DFT results

Q: What does DFT-LDA give for La2FeAlO6 in P4/mmm (at 5 GPa)?
A: The calculated bandgap energy is 0.00 eV.

Task: estimate the DFT (PBE) result for trigonal HgBe3S4 in P3m1, no. 156.
Answer: average volume per atom 17.0 Å³/atom

Q: What does PET-OMAD-S (machine-learned potential) give for TlSe-type TlInS2 in I4/mcm (+3% shear strain between [001] and [100])?
A: The E_strain is 0.696 meV atom⁻¹ and the shearing stress is 0.299 GPa.

Q: What does GFN1-xTB (tight binding) give for hexagonal close-packed Ir (biaxially strained by -3% in the (11-20) plane)?
A: The average volume per atom is 14.9 Å³/atom.
When unstrained Ir (Fm-3m) is measured, the volume is 14.15 Å³/atom (diffraction).

Task: estimate the DFT-LDA result for orthorhombic CdSnMgO3 in Pmm2, no. 25 (at p = 12 GPa).
Answer: calculated bandgap energy 0.00 eV

Task: estimate the PET-MAD-S 1.6 (machine-learned potential) result for orthorhombic ordered Sb0.5PAs0.5Ga in Imm2, no. 44.
Answer: average volume per atom 24.3 Å³/atom

Q: What does SevenNet-l3i5 (machine-learned potential) give for orthorhombic Co3PdSi8 in Cmmm, no. 65?
A: The shear modulus (VRH average) is 29.99 GPa and the modulus of elasticity (Hill average) is 84.36 GPa.

Q: What does DFT (PBEsol) give for trigonal Mg5HgSe5Te in P3m1, no. 156?
A: The direction-averaged hole mass m_h (harmonic mean) is 0.409 mₑ.

Task: estimate the mBJ result for spinel CoRh2O4.
Answer: calculated minimum vertical band gap 2.444 eV

Task: estimate the DFT (PBEsol) result for PtCoOSe in R3m (+0.8% biaxial strain in the (0001) plane).
Answer: mean magnitude of the group velocity on the Fermi surface 3.325 10⁵ m/s, E_strain 0.857 meV atom⁻¹ and half-trace of the in-plane stress tensor (compression negative) 1.748 GPa

Task: estimate the DFT (PBE) result for Ga4SbN3 in P-43m (on the lattice of Ga4AsN3).
Answer: average nearest-neighbor distance 2.073 angstrom and mean distance d_avg of the 4 nearest atoms from the Sb site 2.390 angstrom

Task: estimate the DFT (PBEsol) result for tetragonal ordered W0.75Mo0.25O3 in P4, no. 75 (biaxially strained by +2% in the (001) plane).
Answer: ε_zz (z normal to the (001) plane) -0.463 %

Q: What does DFT (PBE) give for monoclinic CuCd2GaS4 in Cm, no. 8?
A: The heat of formation is -0.57 eV per atom.

Task: estimate the r²SCAN+D3(BJ) result for trigonal ordered Ge0.5Sn0.5S1.5Se0.5 in P3m1, no. 156.
Answer: heat of formation -0.37 eV per atom

Task: estimate the r2SCAN meta-GGA result for monoclinic ordered Si0.5Ge2.5N4 in Pm, no. 6 (+1.5% [001] uniaxial strain, lateral dimensions fixed).
Answer: m_e* 0.28 mₑ

Q: What does DFT (PBEsol) give for GeTi2O6 in C2?
A: The mass density is 2.851 g/cc, the average nearest-neighbor distance is 1.771 angstrom, the lattice parameter along the a axis is 9.254 angstrom, the unit cell dimension b is 5.595 angstrom, the c is 5.952 angstrom and the lattice angle β of the conventional cell is 92.34 deg.

Task: estimate the PBE+U result for tetragonal NaLi2VO3 in P42/mnm, no. 136.
Answer: lattice parameter along the a axis 9.461 angstrom and c 3.810 angstrom

Q: What does PBE+D3(BJ) give for portlandite CaH2O2?
A: The static k value is 9.9.

Q: What does MACE-MPA-0 (machine-learned potential) give for CsCl-type RbI in Pm-3m, no. 221 (remark: without LO-TO splitting)?
A: The top zone-centre optical mode is 56 cm^-1.
When RbI (Fm-3m) is measured, the highest zone-centre phonon is 76 cm⁻¹ (film, far-infrared transmission).

Task: estimate the GFN1-xTB (tight binding) result for hexagonal TiC in P63/mmc, no. 194.
Answer: average volume per atom 11.6 Å³/atom
Experimentally, TiC (Fm-3m) has a volume of 10.13 Å³/atom (diffraction).

Q: What does PBE+U give for cubic Be2Gd5Ru3 in I213, no. 199?
A: The average volume per atom is 21.3 Å³/atom.

Task: estimate the optB88-vdW result for LiLu4AlS8 in F-43m.
Answer: average volume per atom 22.8 Å³/atom

Task: estimate the MACE-MPA-0 (machine-learned potential) result for rhombohedral PbZnSeTe in R3m, no. 160.
Answer: C11 17.73 GPa, C12 42.59 GPa, C13 -2.80 GPa, C33 12.51 GPa and C44 -21.90 GPa

Task: estimate the r2SCAN meta-GGA result for tetragonal Hf2TiVN4 in P4mm, no. 99 (uniaxially strained by -3.6% along [100]).
Answer: electronic density of states near the Fermi level (within about 0.2 eV) 0.483 states/eV per atom and uniaxial tensile stress (negative in compression) -16.64 GPa

Q: What does PBE+D3(BJ) give for Hf3VS8 in P2/m (-2% uniaxial strain along [010])?
A: The total magnetic moment per atom is 0.08 μB/atom.

Q: What does DFT (PBEsol) give for rhombohedral ordered Si1.5Ge1.5N4 in R3, no. 146?
A: The m_e* is 0.35 mₑ.

Task: estimate the DFT (PBE) result for trigonal ordered LiAl0.25Ga0.75O2 in P-3m1, no. 164.
Answer: average volume per atom 10.9 Å³/atom

Q: What does PET-MAD-S 1.6 (machine-learned potential) give for tetragonal CaGa2 in I41/amd, no. 141?
A: The average volume per atom is 22.5 Å³/atom.

Q: What does HSE06@PBE give for orthorhombic ordered Mg0.5Zn0.5Se in Pmn21, no. 31?
A: The calculated minimum vertical band gap is 2.901 eV.

Task: estimate the GFN1-xTB (tight binding) result for In6GaAlP8 in Pm.
Answer: shear modulus (VRH average) 26.87 GPa and modulus of elasticity (Hill average) 71.35 GPa

Q: What does PBE+D3(BJ) give for Mo4S3Te5 in Pm?
A: The electronic density of states near the Fermi level (within about 0.4 eV) is 0.380 states/eV per atom.

Q: What does GFN1-xTB (tight binding) give for trigonal Bi3Te2Se in P3m1, no. 156 (biaxially strained by -0.5% in the (0001) plane)?
A: The E_strain is 0.267 meV atom⁻¹ and the half-trace of the in-plane stress tensor (compression negative) is -0.281 GPa.